Simulation summary

PbBi2HfO6 (R3) (on the lattice of PbBi2TiO6) was studied in DFT (LDA), where its mean distance to the nearest neighbour equals 2.137 Å and its mean distance from the Hf site to its 6 nearest neighbours equals 2.072 Å.
Within PBE+U, orthorhombic SrMn2Si2O7 (Cmcm) is found to have a volume of 14.7 Å³/atom.
Within HSE06@PBE, triclinic BiSbSeTe2 (P1) is found to have a calculated band gap of 0.46 eV.
Within DFT (LDA), monoclinic SbB3N4 (C2/m) is found to have a volume of 10.6 Å³/atom.
monoclinic B3Al2Sb5 (C2) was studied in DFT-r2SCAN, where its volume equals 22.1 Å³/atom.
Within PBE0, CdI2-type NiO2 (-0.5% biaxial strain in the (0001) plane) is found to have a calculated smallest direct gap of 3.214 eV.
Within DFT-PBE, monoclinic NbTi3O8 (C2/m) (-1.2% uniaxial strain along [100]) is found to have a volume of 11.0 Å³/atom.
Experiment gives unstrained Fe5Co4Ni (alloy, Im-3m) a saturation moment per atom of 2.126 μB (300 K, VSM saturation at room temperature). Within DFT-PBEsol, Fe5Co4Ni (P4/mmm) (+0.5% biaxial strain in the (001) plane) is found to have a net magnetic moment of 2.12 μB/atom.
orthorhombic HfNbTi2O8 (Pmmm) (-2.4% biaxial strain in the (001) plane) was studied in DFT-PBEsol, where its density of states within about 0.4 eV of the Fermi level equals 0.378 states/eV per atom, its energy relative to the unstrained cell equals 26.03 meV/atom and its mean in-plane stress, positive in tension equals -15.90 GPa.
cubic CdZnAl4O8 (F-43m) was studied in DFT-PBEsol (remark: doubtful), where its hole mass (harmonic mean over directions) equals 0.889 m_e.
monoclinic Pb2Si2Se3Te3 (Cm) was studied in DFT (LDA), where its volume equals 26.4 Å³/atom.
Within MACE-MPA-0 (machine-learned potential), monoclinic Hf3NbO8 (P2/m) is found to have a shear modulus (Hill average) of 88.00 GPa, a Young's modulus (Hill average) of 231.6 GPa, a Poisson's ratio (Hill average) of 0.316, a longitudinal speed of sound in a polycrystal of 6.293 km/s, a transverse speed of sound in a polycrystal of 3.264 km/s and an elastic Debye temperature of 466.6 K.
Mn2STe (Pm) (+0.75% uniaxial strain along [100]) was studied in DFT-PBE (remark: doubtful: the gap is so narrow that the bands may be inverted), where its mean electron effective mass equals 3.02 m_e.
Within DFT-PBE, orthorhombic In3PAsSb (Imm2) is found to have a shear modulus (Hill average) of 24.00 GPa, a Young's modulus (Hill average) of 61.48 GPa, a Poisson's ratio (Hill average) of 0.281, a Vickers hardness (empirical estimate) of 3.624 GPa, a longitudinal speed of sound in a polycrystal of 3.905 km/s and a transverse speed of sound in a polycrystal of 2.157 km/s.
Within DFT (LDA), rhombohedral Sb2Te3 (R-3m) (-4.5% biaxial strain in the (0001) plane, other dimensions held) is found to have a lowest optical phonon at the zone centre (negative if imaginary) of 59.44 cm⁻¹.
monoclinic MnZnS2 (Cm) (-0.75% biaxial strain in the (001) plane) was studied in DFT-PBEsol (remark: doubtful), where its hole mass (harmonic mean over directions) equals 1.387 m_e.
Within MACE-MPA-0 (machine-learned potential), InVSe4 (P21/c) is found to have a shear modulus (Hill average) of 24.58 GPa, a Young's modulus (Hill average) of 64.71 GPa, a Poisson's ratio (Hill average) of 0.316, a longitudinal speed of sound in a polycrystal of 3.919 km/s, a transverse speed of sound in a polycrystal of 2.032 km/s and an elastic Debye temperature of 240.3 K.
trigonal Zr5HfCN5 (P3m1) (+3% uniaxial strain along [1-100], other dimensions held) was studied in AM05, where its density of states within about 0.4 eV of the Fermi level equals 0.298 states/eV per atom.
Within DFT-PBEsol, tetragonal Zn2SSe (P-4m2) (+1% biaxial strain in the (001) plane) is found to have a volume of 20.9 Å³/atom.
γ-MgH2 (Pbcn) (+2% biaxial strain in the (001) plane, other dimensions held) was studied in DFT-PBE, where its static dielectric constant equals 11.2.
trigonal LiPOS (P3m1) was studied in DFT-HSE06, where its calculated smallest direct gap equals 2.353 eV.
Measurements on MgCu2 (Fd-3m) at ambient pressure find a volume of 14.42 Å³/atom (diffraction). cubic Laves phase MgCu2 (at 10 GPa) was studied in SevenNet-l3i5 (machine-learned potential), where its volume equals 13.2 Å³/atom.
Within PET-OMat-S+D3(BJ) (machine-learned potential), tetragonal RbCuTiN2 (P-4m2) (+0.8% biaxial strain in the (110) plane) is found to have an energy relative to the unstrained cell of 1.261 meV/atom and a mean in-plane stress, positive in tension of 1.483 GPa.
Within DFT (LDA), orthorhombic Ta2O5 (Pmm2) (+0.8% biaxial strain in the (001) plane) is found to have a hole mass (harmonic mean over directions) of 1.837 m_e, an energy relative to the unstrained cell of 1.769 meV/atom and a mean in-plane stress, positive in tension of 3.260 GPa.
hexagonal NaLiSe2 (P63/mmc) was studied in HSE06@PBE, where its calculated smallest direct gap equals 1.391 eV.
Within EAM (force field), CoAg2Cu (R3m) (remark: without LO-TO splitting) is found to have a highest zone-center phonon frequency of 252 cm-1.
monoclinic NiZnGa4 (C2/m) (-0.75% biaxial strain in the (001) plane) was studied in DFT-PBEsol (remark: doubtful), where its energy relative to the unstrained cell equals 0.865 meV/atom.
Within EAM (force field), hexagonal PtAg (P-6m2) (+2.25% uniaxial strain along [0001], other dimensions held) is found to have an energy relative to the unstrained cell of 6.190 meV/atom and a uniaxial stress, positive in tension of 5.428 GPa.
hexagonal HfNbN2 (P-6m2) (+1% biaxial strain in the (0001) plane) was studied in DFT-PBE, where its strain normal to the (0001) plane equals -0.516 %.
As measured, LiTaO3 (R3c) has a smallest direct gap of 4.9 eV (298 K). Within HSE06@PBE, LiTaO3 (P4/mbm) is found to have a calculated smallest direct gap of 4.554 eV.
Experimentally, HgSe (F-43m) has a highest zone-centre phonon of 133 cm⁻¹ (90 K, Raman scattering). Within CHGNet 0.3.0 (machine-learned potential), wurtzite HgSe (remark: without LO-TO splitting) is found to have a highest zone-center phonon frequency of 147 cm-1.
Within PBE+D3(BJ), SnPtSe4 (P-3m1) is found to have a formation energy of -0.36 eV/atom.